DFT results

formula  symmetry  case  method  remark  result  measured
omega-Fe  P6/mmm  -  EAM (force field)  -  volume 11.8 Å³/atom  Fe (Im-3m): volume = 11.84 Å³/atom (diffraction)
Cs$_2$KLa$_3$Te$_6$  C2/m  same cell size and shape as Cs$_2$KAc$_3$Te$_6$  PBEsol  -  lowest optical phonon at the zone centre (negative if imaginary) 46.29 cm⁻¹; mean electronic relative permittivity 6.057; long-wavelength refractive index (mean over directions) 2.461  -
magnesium orthotitanate (Mg$_2$TiO$_4$)  P-3m1  -  HSE06+BSE  -  binding energy of the lowest direct exciton 1.917 eV; energy of the lowest bright exciton 4.131 eV; refractive index at 589 nm with excitons 1.919  Mg2TiO4 (cubic, Fd-3m): refractive index = 1.959 (at 589 nm)
Ag$_2$BeGeSeTe$_3$  P1  +3% biaxial strain parallel to (001), zero out-of-plane strain  HSE06  -  mean distance to the nearest neighbour 2.506 Å; shortest distance from Ag to its first shell of neighbours 2.779 Å; longest distance from Ag to its first shell of neighbours 2.905 Å  -
Cu$_2$S$_3$Si  Imm2  -  MS0  -  electron effective mass 0.41 m_e  -
KNa$_2$P  Immm  -  r2SCAN  -  static dielectric constant 14.9  -
HfS$_{10}$Ti$_4$  C2/m  (001) plane strained biaxially by -0.8%  rVV10  -  energy relative to the unstrained cell 0.882 meV/atom; mean in-plane stress, positive in tension -0.870 GPa  -
tungsten(VI) oxide (WO$_3$)  Pbcn  -0.5% [100] uniaxial strain  r2SCAN  without LO-TO splitting  highest zone-center phonon 1082 cm-1  -
Be4Te3O  Amm2  -  PBEsol  -  formation energy -0.53 eV/atom  -
CdMg$_2$Se$_5$Zn$_2$  R3m  -  r2SCAN  -  lowest optical phonon at the zone centre (negative if imaginary) 27.22 cm⁻¹; mean lattice thermal conductivity at 300 K 6.269 W/(m K); lattice thermal conductivity across the c axis at 300 K 7.568 W/(m K); mean lattice thermal conductivity at 300 K with a single isotope of each element 6.536 W/(m K)  -
CoIrMnSn  Pmmm  -  PBEsol  -  formation energy -0.04 eV/atom  -
PbSn$_5$Te$_6$  C2/m  -  PBEsol  -  bulk modulus 47 GPa  -
beryllium telluride (BeTe)  F-43m  shear strain of +1.5% between the [110] and [001] directions  r2SCAN  -  lowest optical phonon at the zone centre (negative if imaginary) 450.9 cm⁻¹  -
Pb$_4$S$_5$Zn  I4  -  r2SCAN  -  volume 25.0 Å³/atom  -
MoNiTi  I4mm  -  LDA  -  volume 13.3 Å³/atom  -
HP3-silicon disulfide  -  -  PBEsol  -  volume 21.7 Å³/atom  volume = 21.34 Å³/atom (diffraction)
ScGa6AlN8  P-42m  -  PBEsol  doubtful  hole mass (harmonic mean over directions) 0.633 m_e  -
3R-molybdenum diselenide  -  -  DD-RSH-CAM  -  calculated smallest direct gap 2.027 eV  MoSe2 (P63/mmc): smallest direct gap = 1.54 eV (spectroscopic ellipsometry)
Ge$_2$Ir$_3$La  P6/mmm  -  PET-OMat-S (machine-learned potential)  -  volume 18.0 Å³/atom  -
Ge$_4$Hf$_4$NiPt$_3$  R3m  -  r2SCAN  -  hole mass (harmonic mean over directions) 0.392 m_e  -
InLuNi$_4$  F-43m  -  PBEsol  -  calculated band gap 0.00 eV  -
Ca2PtNi3  R-3m  -  PBEsol  -  lowest optical phonon at the zone centre (negative if imaginary) 126.1 cm⁻¹; resistivity from phonons at 300 K (in the basal plane) 23.51 μΩ cm; resistivity from phonons at 300 K (along c) 20.18 μΩ cm; electron-phonon coupling constant λ 0.263; electrons' mean free path at 300 K 6.054 nm  -
Nb$_5$Pt$_2$Ta$_3$  Amm2  -  HISS  -  volume 17.3 Å³/atom  -
Br$_2$Cl$_4$GaGeRb  C2  -  LDA  -  formation energy -1.30 eV/atom  -